We ran r2SCAN+U+rVV10 on beta-Ni(OH)₂ and found that its volume is 7.6 Å³/atom. Experiment gives Ni(OH)2 (P-3m1) a volume of 7.80 Å³/atom (293 K, diffraction). When cubic Ru₂NbIn in Fm3̄m, No. 225 is calculated with r2SCAN+rVV10, the enthalpy of formation is -0.38 eV/atom.